Computed values

According to HSE06, Sb substituting for S (next to 2 Ba, 3 K and 1 Th) in K2BaThS4 (space group P2/m) (1 in 16) (remark: doubtful) has a computed widest gap in the density of states around EF of 1.018 eV.
At the r2SCAN level, rhombohedral Cu5Al2 (space group R-3m, no. 166) shows a formation energy of -0.05 eV atom⁻¹.
According to optPBE-vdW, tetragonal LiRh4ZnGa2 (space group P4/mmm, no. 123) has a computed energy band gap of 0.00 eV.
According to MS-PBEl, a Hf dopant on a Nb site in A15 Nb3Pt (space group Pm-3n, no. 223) (1-in-24 replacement) has an electronic DOS in a window of about ±0.4 eV centered on the Fermi energy of 1.034 states/eV per atom.
At the r2SCAN level, an Ag dopant on an Y site in tetragonal YB4 (space group P4/mbm, no. 127) (1-in-8 replacement) shows a substitutional energy of 4.88 eV.
According to HSE06, a Pb dopant on a Sc site in zircon-type ScVO4 (25% Pb doping) (remark: doubtful: a hybrid seldom loses a moment, so this one has probably kept a false state from its start) has a computed widest gap in the density of states around EF of 1.998 eV, a computed HOMO-LUMO gap of 0.000 eV, a net spin magnetisation per cell of 0.000 μB and a largest local magnetic moment (spin contribution) of 0.000 μB. When undoped ScVO4 (I41/amd) is measured, the optical gap is 3.49 eV (77 K, lowest band of the luminescence excitation spectrum).
At the r²SCAN+rVV10 level, the (110) surface of tetragonal MgZrNi2Bi2 (space group I-42d, no. 122) (4.4 Å thin film) shows a specific surface energy of 1.30 J m-2.
According to r2SCAN, the (001) surface of monoclinic InGa2AlO6 (space group C2/c, no. 15) (5.2 Å thin film) has an electron affinity (EA) of 4.92 eV.
According to PBEsol, a neutral Ga vacancy (12-fold site) in triclinic AgGa4Al3 (space group P-1, no. 2) (32-atom cell, μi = μi(pure element)) (remark: doubtful: the cells may differ in a second way, such as a distortion that only some of them made, so their differences needn't come from the stated change) has a formation enthalpy of 0.32 eV.
At the r²SCAN+rVV10 level, the (0001) surface of rhombohedral MgAg4Al2 (space group R-3m, no. 166) (13.9 Å thin film) shows an electronic DOS in a window of about ±0.2 eV centered on the Fermi energy of 0.263 states/eV per atom.
At the r²SCAN+rVV10 level, the (001) surface of La3Ni3Ge2 (space group Cmcm) (7.9 Å film) shows a computed energy band gap of 0.00 eV.
According to PBEsol, the (100) surface of Pd2CuAl (space group I4/mmm) (8.0 Å film) has an E_vac − EF of 4.73 eV.
According to LDA, monoclinic CuAgSn2Zn2Mn2Se8 (space group C2, no. 5) has a net magnetic moment μ of 0.54 μ_B/atom.
According to PBEsol, hexagonal HfZrN2 (space group P-6m2, no. 187) has an electronic DOS in a window of about ±0.4 eV centered on the Fermi energy of 0.250 states/eV per atom.
At the PBEsol level, orthorhombic Ti5Mo3 (space group Pmm2, no. 25) shows a formation energy of -0.06 eV atom⁻¹.
At the r2SCAN level, a freestanding sheet of In2SSe2 shows an electron affinity (EA) of 4.42 eV.
At the TM level, rhombohedral SrNiCu2 (space group R-3m, no. 166) shows an electronic DOS in a window of about ±0.2 eV centered on the Fermi energy of 0.500 states/eV per atom and an average vF of 4.896 10⁵ m/s.
At the HSE06@PBE level, a neutral Te vacancy (site 3 of 4) in CdZn4SeTe4 (space group Cm) (30-atom cell) shows a computed widest gap in the density of states around EF of 1.089 eV and a computed HOMO-LUMO gap of 1.089 eV.
According to PET-MAD-S 1.6 (machine-learned potential), Zr substituting for Mo (site 1 of 3) in WMo5N6 (space group R32) (1 in 20) has a substitutional energy of -2.76 eV.
At the HSE06 level, Cl substituting for P in YRu4P12 (space group Im-3) (1 in 24) shows an electronic DOS in a window of about ±0.4 eV centered on the Fermi energy of 0.082 states/eV per atom.
At the r2SCAN level, rhombohedral Co2PdNi2 (space group R-3m, no. 166) shows an electronic DOS in a window of about ±0.2 eV centered on the Fermi energy of 1.076 states/eV per atom, a spin polarisation near the Fermi level of -72.12 % and a largest local magnetic moment (spin contribution) of 1.989 μB.
According to HISS, rhombohedral RbK2SbBr6 (space group R3, no. 146) has a computed widest gap in the density of states around EF of 4.200 eV and a computed HOMO-LUMO gap of 4.200 eV.
According to rSCAN, the (110) surface of tetragonal ZrAu (space group P4/mmm, no. 123) (10.7 Å thin film) has an E_vac − EF of 3.90 eV.
According to r2SCAN, orthorhombic BaSr2Pd (space group Cmcm, no. 63) has an electronic DOS in a window of about ±0.2 eV centered on the Fermi energy of 0.576 states/eV per atom.